{"formula": "LuOH", "sg": "R3̄m, rhombohedral", "xc": "MACE-MPA-0 (machine-learned potential)", "enthalpy of formation [eV atom⁻¹]": -2.45}
{"formula": "F", "sg": "Cmce, orthorhombic", "case": "P = 2 GPa", "xc": "HSE06+D3", "average volume per atom [Å3/atom]": 13.1}
{"formula": "Heusler TiCu₂Al", "case": "[110] axis strained uniaxially by +3%", "xc": "HISS", "average volume per atom [Å3/atom]": 13.6, "experiment": "unstrained TiCu2Al (Fm-3m): volume 13.66 Å³/atom (diffraction)"}
{"formula": "Ga₂Al₅As₅Bi₂", "sg": "R3m, rhombohedral", "xc": "r2SCAN", "average volume per atom [Å3/atom]": 25.2}
{"formula": "AgCuAl₂", "sg": "I4̄m2, tetragonal", "xc": "PET-OMat-S (machine-learned potential)", "bulk modulus B_0 [GPa]": 88}
{"formula": "CsKNa₃H₅", "sg": "Cm, monoclinic", "xc": "PET-MAD-S 1.6 (machine-learned potential)", "highest Gamma-point phonon wavenumber of the calculated cell [cm-1]": 845.1}
{"formula": "MgIn₂SnN₄", "sg": "I4̄2m, tetragonal", "xc": "r2SCAN+D3(BJ)-ATM", "remark": "doubtful", "relative permittivity ε_r (electronic contribution, averaged over directions)": 6.944, "n_∞ (orientational average)": 2.635}
{"formula": "Cd2Pb3S2Te3", "sg": "R3m", "xc": "HSE06", "calculated lowest direct bandgap [eV]": 0.997}
{"formula": "WMo4C5", "sg": "P-6m2", "xc": "PBEsol", "a-axis length [Å]": 2.892, "unit cell dimension c [Å]": 14.06, "crystal density [g cm⁻³]": 10.23, "average nearest-neighbor distance ⟨d_NN⟩ [Å]": 2.182}
{"formula": "MnNi7", "sg": "Fm-3m", "xc": "SevenNet-l3i5 (machine-learned potential)", "enthalpy of formation [eV atom⁻¹]": -0.06}
{"formula": "Sr3La3P3Te2Se", "sg": "Cm", "xc": "PBEsol", "remark": "doubtful", "electron effective mass m* [mₑ]": 0.36}
{"formula": "Hf₂V₃Pt", "sg": "R3̄m, rhombohedral", "xc": "HSE06", "remark": "doubtful: it includes the strain energy of another functional's geometry", "enthalpy of formation [eV atom⁻¹]": -0.49}
{"formula": "ScBiSe", "sg": "I4/mmm, tetragonal", "xc": "PBEsol", "remark": "without LO-TO splitting", "maximum zone-center phonon frequency (no LO-TO splitting) [cm-1]": 221}
{"formula": "TaRu2Sb", "sg": "P4/mmm", "case": "on the lattice of HfRu2Sb", "xc": "MS2", "density of states N(E) averaged over approximately E_F ± 0.2 eV [states/eV per atom]": 0.964, "avg. Fermi velocity v_F [10⁵ m/s]": 3.425}
{"formula": "Cs2SrCaBr6", "sg": "Fm-3m", "xc": "r2SCAN+rVV10", "enthalpy of formation [eV atom⁻¹]": -2.45}
{"formula": "AlB₂N₃", "sg": "P3m1, trigonal", "case": "P = 1.5 GPa", "xc": "AM05", "average volume per atom [Å3/atom]": 7.3}
{"formula": "Ba₂TaSnO₆", "sg": "P4/mmm, tetragonal", "case": "[110] axis strained uniaxially by -0.75%", "xc": "MACE-MPA-0 (machine-learned potential)", "lowest q = 0 optical phonon frequency ν_opt (minus sign if imaginary) [cm-1]": -38.25}
{"formula": "RhPt2Mg3", "sg": "P4/mmm", "xc": "rVV10", "average volume per atom [Å3/atom]": 15.9}
{"formula": "Ni₇Ge", "sg": "Fm3̄m, cubic", "case": "under biaxial strain of +2.4% in the (001) plane", "xc": "PBEsol", "remark": "without LO-TO splitting", "maximum zone-center phonon frequency (no LO-TO splitting) [cm-1]": 305}
{"formula": "ZrTiPbO₂", "sg": "Cmcm, orthorhombic", "xc": "PBEsol", "remark": "without LO-TO splitting", "maximum zone-center phonon frequency (no LO-TO splitting) [cm-1]": 570}
{"formula": "ordered PbS₀.₈Te₀.₂", "sg": "R3̄m, rhombohedral", "case": "under biaxial strain of +1% in the (112̄0) plane", "xc": "PET-OMat-S (machine-learned potential)", "E_strained − E_unstrained [meV/atom]": 1.536, "half-trace of the in-plane stress tensor (compression negative) [GPa]": 0.835}
{"formula": "Ti2PtAl3", "sg": "R-3m", "xc": "EAM (force field)", "remark": "doubtful: it relaxed to a cell whose proportions differ from the given one's by over 8%", "VRH shear modulus G [GPa]": 26.36, "E_Hill [GPa]": 72.46, "stiffness matrix element C11 [GPa]": 132.3, "stiffness matrix element C12 [GPa]": 80.33, "stiffness matrix element C13 [GPa]": 79.69, "stiffness matrix element C33 [GPa]": 123.2}
{"formula": "La₂ZnAl₃", "sg": "R3̄m, rhombohedral", "xc": "PBEsol", "average volume per atom [Å3/atom]": 21.3}
{"formula": "GaVO₄", "sg": "C2/m, monoclinic", "xc": "WC", "calculated bandgap [eV]": 2.32}
{"formula": "ScTiW₄", "sg": "F4̄3m, cubic", "case": "cell parameters taken from ScTiFe₄", "xc": "PBEsol", "density of states N(E) averaged over approximately E_F ± 0.2 eV [states/eV per atom]": 0.459}
{"formula": "Li₅CuO₄", "sg": "C2/m, monoclinic", "case": "under biaxial strain of -1% in the (100) plane", "xc": "r2SCAN", "E_strained − E_unstrained [meV/atom]": 1.007, "half-trace of the in-plane stress tensor (compression negative) [GPa]": -1.740}
{"formula": "Sr2AlNbO6", "sg": "I4/m", "xc": "SevenNet-l3i5 (machine-learned potential)", "remark": "doubtful", "enthalpy of formation [eV atom⁻¹]": -2.95}
{"formula": "MnCo", "sg": "Pm-3m", "case": "+3.6% biaxial strain in the (110) plane, other dimensions held", "xc": "HSE06", "remark": "doubtful", "E_strained − E_unstrained [meV/atom]": 13.77, "half-trace of the in-plane stress tensor (compression negative) [GPa]": 5.806}
{"formula": "Mg₂CuAlSe₄", "sg": "I4̄2m, tetragonal", "case": "under biaxial strain of -3% in the (100) plane", "xc": "PBEsol", "average volume per atom [Å3/atom]": 23.1}
{"formula": "Li₂Sr₂PSb", "sg": "P6̄m2, hexagonal", "xc": "PBEsol", "harmonic mean of the directional hole effective masses [mₑ]": 0.259, "VRH shear modulus G [GPa]": 32.00, "E_Hill [GPa]": 76.07, "stiffness matrix element C11 [GPa]": 91.99, "stiffness matrix element C12 [GPa]": 20.98}
{"formula": "SrO₄Br₂", "sg": "Ccce, orthorhombic", "xc": "HSE06+D3", "calculated bandgap [eV]": 3.51}
{"formula": "Sc₃SiTeSe", "sg": "Imm2, orthorhombic", "xc": "r2SCAN+SOC", "density of states N(E) averaged over approximately E_F ± 0.4 eV [states/eV per atom]": 0.377, "energy of mixing ΔE_mix (reference states: Sc₃SiSe₂ and Sc₃SiTe₂, both in space group Immm) [meV/atom]": 21.85}